Calculations on Hf2TiN3 (space group I4/mmm) with DFT (PBEsol) yield a formation energy of -1.96 eV/atom.
Calculations on CrMoN2 (space group Pmm2) with DFT (r2SCAN) yield a density of electronic states g(E) within roughly 0.2 eV on either side of the Fermi level of 0.643 states/eV per atom and an average Fermi velocity of 3.476 10⁵ m/s.
Calculations on Bi4S3Te3 (space group R3m) (-2% uniaxial strain along [1-100]) with PBE+D3(BJ) yield an average Poisson strain of 0.675 %.
Calculations on Ca$_{4}$GeN$_{4}$ (space group P2$_{1}$/c) ((010) biaxial strain, ε = -1.5%) with DFT (PBEsol) yield an average electron effective mass of 0.36 m0.
In experiments on unstrained Ga2O3 (α, corundum, R-3c), the band gap is 5.1 eV. With HSE06@PBE, we obtain for alpha-gallium oxide (space group R$\bar{3}$c) ((0001) biaxial strain, ε = +3%) a calculated VBM–CBM gap of 3.76 eV.
With WC, we obtain for BaAg$_{2}$SnS$_{4}$ (space group I222) an average electron effective mass of 0.29 m0.
Calculations on InGa$_{4}$P$_{5}$ (space group I$\bar{4}$) with DFT (PBEsol) yield a formation energy of -0.36 eV/atom.
Calculations on KH2PO3S (space group Cm) with DFT (PBEsol) yield an average electron effective mass of 0.45 m0.
Calculations on Cd2GeSiO6 (space group R3) with HSE06@PBE yield a calculated VBM–CBM gap of 3.72 eV.
With DFT (PBEsol), we obtain for Cs$_{2}$FI (space group P4/mbm) a ρ of 4.358 g/cc, a ⟨d$_{NN}$⟩ of 3.101 angstrom, a unit-cell parameter a of 8.704 angstrom, a unit cell dimension c of 4.141 angstrom and a ⟨d$_{NN}$⟩ (I site, 14-fold coordination) of 4.051 angstrom.
Calculations on Hf$_{2}$Ti$_{2}$VN$_{5}$ (space group R3m) with DFT (PBE) yield a ρ of 9.260 g/cc, a ⟨d$_{NN}$⟩ of 2.163 angstrom, a unit-cell parameter a of 3.087 angstrom, a unit cell dimension c of 37.39 angstrom and a ⟨d$_{NN}$⟩ (V site, 6-fold coordination) of 2.127 angstrom.
Measurements on unstrained BaTiO3 (R3m) find a volume of 12.84 Å³/atom (diffraction). Calculations on rhombohedral barium titanate (uniaxial strain ε = -3% along [0001]) with SevenNet-0 (machine-learned potential) yield a cell volume per atom of 13.2 Å³/atom.
Calculations on ZrW$_{2}$MoN$_{4}$ (space group P2/m) with DFT (PBEsol) yield a unit-cell parameter a of 4.980 angstrom, a lattice parameter b of 2.883 angstrom, a unit cell dimension c of 5.772 angstrom, a ρ of 12.24 g/cc, a ⟨d$_{NN}$⟩ of 2.174 angstrom and a β (conventional cell) of 90.02 deg.
With MACE-MPA-0 (machine-learned potential), we obtain for In$_{3}$Ga$_{2}$PSb$_{4}$ (space group R3m) a formation energy of -0.14 eV/atom.
With DFT (LDA), we obtain for HgMg$_{2}$SeTe$_{2}$ (space group I$\bar{4}$m2) a cell volume per atom of 30.1 Å³/atom.
Measurements on Si (phase not stated) find a smallest direct gap of 3.4 eV (4.2 K, at Γ point). With DFT (r2SCAN), we obtain for 4H-Si (space group P63/mmc) a calculated minimum direct energy gap of 1.620 eV.